GGA-PBE gives Ir (+3% biaxial strain in the (001) plane) an average DOS within approximately ±0.2 eV of the Fermi level of 0.969 states/eV per atom, an average Fermi velocity of 7.527 10⁵ m/s, an isotropically averaged Drude plasma energy of 10.35 eV, a basal-plane Drude plasma energy ħω_p of 10.47 eV, a free-carrier plasma energy in the c direction of 10.10 eV and an orientation-averaged ρλ product of 3.750 10⁻¹⁶ Ω m². Experimentally, Ir (Fm-3m) has a product of resistivity and mean free path of 3.8 10⁻¹⁶ Ω m² (film, 295 K, by Fuchs' model, Fuchs-Sondheimer fit of resistivity against thickness). r²SCAN gives NiMo (#221) (on the lattice of WMo) an average DOS within approximately ±0.2 eV of the Fermi level of 1.709 states/eV per atom, a spin polarization around the Fermi energy of -26.63 % and a largest on-site spin moment of 0.611 Bohr magnetons. r²SCAN predicts that B2 ZrRu has a volume of 17.4 Å³/atom. Experimentally, it has a volume of 17.21 Å³/atom (diffraction). PET-OMAD-S (machine-learned potential) gives Sr2CaN2 (#139) a volume of 21.6 Å³/atom. PET-OMAD-S (machine-learned potential) predicts that Y3PbC (Pm-3m) has a volume of 22.9 Å³/atom. GGA-PBEsol predicts that TlSbTe2 (#166) has a modulus of rigidity (Hill average) of 22.08 GPa, a VRH Young's modulus of 55.17 GPa, an elastic stiffness c11 of 71.92 GPa, an elastic stiffness c12 of 17.09 GPa, an elastic stiffness c13 of 27.35 GPa and an elastic stiffness c33 of 45.89 GPa. GGA-PBE gives PbGe3O8 (#71) a volume of 11.0 Å³/atom. rigid-ion Morse (force field) predicts that MgZn2O3 (#119) (-1% biaxial strain in the (100) plane) has a strain energy per atom of 1.517 meV per atom and an average in-plane normal stress (+ tensile, − compressive) of -2.036 GPa. GGA-PBE predicts that TaW2 (#139) (on the lattice of TaNi2) (remark: without LO-TO splitting) has a top zone-centre optical mode of 287 1/cm. GGA-PBEsol predicts that AgNiSn2 (#164) has an electron-phonon resistivity at 300 K of 8.9 μΩ cm. GGA-PBEsol gives TiTaN (P3m1) an orientation-averaged ρλ product of 22.64 10⁻¹⁶ Ω m², a ρλ perpendicular to the c-axis of 25.15 10⁻¹⁶ Ω m², an out-of-plane (c-axis) ρλ product of 18.88 10⁻¹⁶ Ω m², a Poisson's ratio (Hill) of 0.275, a polycrystalline longitudinal elastic wave velocity v_l of 6.286 km s⁻¹ and a v_t (polycrystal) of 3.502 km s⁻¹. GGA-PBEsol gives villiaumite (NaF) a volume of 12.4 Å³/atom. When NaF (Fm-3m) is measured, the volume is 12.44 Å³/atom (303 K, diffraction). r²SCAN predicts that MoWC (#31) has a compression modulus of 329 GPa. GGA-PBEsol predicts that rock-salt YS (#225) (+1% uniaxial strain along [110]) (remark: without LO-TO splitting) has a top zone-centre optical mode of 299 1/cm. GGA-PBEsol predicts that GaN (-2.25% biaxial strain in the (0001) plane, other dimensions held) has an average distance from each atom to its closest neighbor of 1.914 Å, a minimum first-shell distance around Ga of 1.914 Å and a maximum first-shell bond length around gallium of 1.930 Å. LDA predicts that L10 PtCd has a volume of 16.1 Å³/atom.